Computed values

Compound & Symmetry & System & Theory & Remark & Result & measured \\
\hline
Rb$_{2}$CaMgF$_{6}$ & Fm$\bar{3}$m & - & r2SCAN+D3(BJ) & doubtful & direction-averaged hole mass m$_{h}$ (harmonic mean) 3.288 mₑ & - \\
MgAu$_{2}$O$_{4}$ & I4$_{1}$/a & - & PET-OMat-S (machine-learned potential) & without LO-TO splitting & ω$_{max}$(Γ) 598 cm^-1 & - \\
SrPbS2O8 & P-3m1 & on the lattice of SrCaS2O8 & HSE06 & - & mean NN distance 1.638 Å; mean bond length between the Pb site and its 6 nearest neighbours 2.449 Å & - \\
Pt$_{2}$MgGa & P4/mmm & - & r²SCAN & - & bulk resistivity at room temperature 6 uOhm cm & - \\
LiCuS & P6$_{3}$/mmc & - & HSE06 & - & mean atomic volume 15 Å3/atom & - \\
cesium tin chloride & I4/mcm & with the lattice vectors of CsSnBr$_{3}$ & PBEsol & - & lowest zone-center optical phonon frequency (negative if imaginary) -122.6 cm^-1 & - \\
Sn$_{3}$AsO$_{4}$F$_{3}$ & R3 & with the lattice vectors of Sn$_{3}$PO$_{4}$F$_{3}$ & PBEsol & - & lowest zone-center optical phonon frequency (negative if imaginary) 62.00 cm^-1; relative permittivity ε$_{r}$ (electronic contribution, averaged over directions) 4.056; long-wavelength refractive index n$_{∞}$ averaged over polarisation directions 2.014; optical anisotropy Δn (n$_{e}$ − n$_{o}$) 0.043 & - \\
Mg2CuGaS4 & I-42m & - & PBEsol & - & Debye temperature (elastic) 337.8 K & - \\
L12 AuCu$_{3}$ & - & - & r²SCAN & without LO-TO splitting & ω$_{max}$(Γ) 216 cm^-1 & - \\
In$_{2}$CuGa$_{3}$O$_{6}$ & C2/m & (001) in-plane biaxial strain of +3%, no out-of-plane cell relaxation & MACE-MPA-0 (machine-learned potential) & - & E(ε) − E(0) 20.22 meV per atom; average in-plane stress (tensile positive) 7.783 GPa & - \\
1T-niobium ditelluride & - & uniaxial [1$\bar{1}$00] strain of -1% & LDA & - & N(E) within ~0.2 eV of E$_{F}$ 0.684 states/eV per atom; Fermi velocity averaged over the Fermi surface 4.299 10⁵ m/s & - \\
In$_{2}$B$_{2}$AsP$_{3}$ & Pm & - & r2SCAN+SOC & - & calculated bandgap 0.3 eV & - \\
YGaN2 & R3m & - & B3PW91 & - & calculated lowest direct band-gap energy E$_{dir}$ 2.710 eV & - \\
Sc2RuIn & P4/mmm & - & SG4 & - & N(E) within ~0.2 eV of E$_{F}$ 0.350 states/eV per atom; Fermi velocity averaged over the Fermi surface 5.809 10⁵ m/s & - \\
OsPt$_{5}$ & Cmmm & - & PET-OMat-S (machine-learned potential) & - & bulk elastic modulus 251 GPa & - \\
InAl$_{2}$NAs$_{2}$ & P3m1 & - & r²SCAN & - & a 3.859 Å; cell parameter along the c axis 9.369 Å; mass per unit volume 4.572 g/cm3; mean NN distance 2.210 Å; minimum first-shell coordination distance d$_{min}$ of As 2.399 Å; longest As–neighbour distance in the first coordination sphere 2.623 Å & - \\
Pt$_{2}$CuAl & P4/mmm & - & optB88-vdW & without LO-TO splitting & ω$_{max}$(Γ) 263 cm^-1 & - \\
barium hexafluoroplumbate & R$\bar{3}$ & shear strain of +4.5% between the [1$\bar{1}$00] and [0001] directions & r²SCAN & - & static relative permittivity 10 & - \\
Au2CuSi & P4/mmm & - & PBEsol & - & enthalpy of formation 0.0 eV atom⁻¹ & - \\
CaGa$_{3}$Al & I4mm & 2 GPa & PBEsol & - & mean atomic volume 19 Å3/atom & - \\
NaBiHf$_{2}$O$_{6}$ & Imm2 & - & LDA & doubtful: it includes the strain energy of another functional's geometry & enthalpy of formation -3.0 eV atom⁻¹ & - \\
Ba$_{2}$ZrPbO$_{6}$ & Fm$\bar{3}$m & - & vdW-DF-C09 & - & mean atomic volume 15 Å3/atom & - \\
Sr3CaO8 & P2 & - & HSE06 & - & mean atomic volume 15 Å3/atom & - \\
Nb$_{2}$Ta$_{3}$V & R$\bar{3}$m & - & SevenNet-0 (machine-learned potential) & - & modulus of rigidity (Hill average) 37.69 GPa; VRH-averaged elastic modulus E 104.6 GPa; largest normal-mode wavenumber at the simulation cell's Brillouin-zone center 196.9 cm^-1; enthalpy of mixing ΔH$_{mix}$ from the Fd$\bar{3}$m end members NbV$_{2}$ and NbTa$_{2}$ 11.94 meV per atom; isotropic Poisson ratio (VRH) 0.388; polycrystalline longitudinal elastic wave velocity v$_{l}$ 4.147 km/s & - \\
HgCdC$_{4}$N$_{4}$S$_{4}$ & I$\bar{4}$ & uniaxial [100] strain of +3% & TASK & - & calculated lowest direct band-gap energy E$_{dir}$ 3.267 eV & unstrained HgCdC4N4S4 (I-4): band gap 3.27 eV \\
LiCaRuGa$_{3}$ & R3m & - & PBEsol & without LO-TO splitting & ω$_{max}$(Γ) 348 cm^-1 & - \\
Ag2CdGeTe2Se2 & C2 & +1.5% biaxial strain in the (100) plane, other dimensions held & MS2 & doubtful: the gap is so narrow that the bands may be crossed or inverted & calculated bandgap 0.1 eV & - \\
Ga$_{6}$SbAs$_{5}$ & Cm & - & HSE06 & - & calculated lowest direct band-gap energy E$_{dir}$ 0.935 eV & - \\
RuNi2Ge4 & R-3m & - & PBEsol & - & N(E) within ~0.2 eV of E$_{F}$ 0.497 states/eV per atom; modulus of rigidity (Hill average) 53.79 GPa; VRH-averaged elastic modulus E 143.9 GPa; C$_{11}$ 191.5 GPa; C$_{12}$ 135.6 GPa; C$_{13}$ 102.6 GPa & - \\
Ti$_{2}$Ta$_{5}$Mo & I4/mmm & - & PET-OMAD-S (machine-learned potential) & without LO-TO splitting & ω$_{max}$(Γ) 229 cm^-1 & - \\
NbSn$_{2}$ & I4/mcm & - & HSE06 & - & enthalpy of formation -0.1 eV atom⁻¹ & - \\
TaPd$_{3}$ & Pmmn & - & LDA & doubtful: it includes the strain energy of another functional's geometry & enthalpy of formation -0.5 eV atom⁻¹ & TaPd3 (I4/mmm): formation enthalpy -144.4 kJ/mol (direct synthesis calorimetry at 1473 K) \\